Calculated properties

compound & symmetry & functional & volume [Å³ per atom] & lab value \\
\hline
TiO$_{2}$ & C2/m & DFT-PBEsol & 11.8 & TiO2 (P42/mnm): volume = 10.41 Å³/atom (diffraction) \\
ThFe$_{3}$Hg$_{2}$ & P6/mmm & DFT-r2SCAN & 18.9 & - \\
thortveitite-type In$_{2}$Ge$_{2}$O$_{7}$ & - & r2SCAN+rVV10 & 12.9 & volume = 12.73 Å³/atom (300 K, diffraction) \\
BSCl & P321 & optB86b-vdW & 17.2 & - \\
La$_{3}$SbN & Pm$\bar{3}$m & DFT-r2SCAN & 26.2 & - \\
Y$_{3}$Cd$_{2}$Ga$_{4}$Si$_{2}$ & P$\bar{3}$m1 & DFT-r2SCAN & 21.5 & - \\
SnGeTe$_{2}$ & R3m & r2SCAN+rVV10 & 29.5 & - \\
Ag$_{2}$WS$_{4}$ & I$\bar{4}$2m & r2SCAN+rVV10 & 23.9 & - \\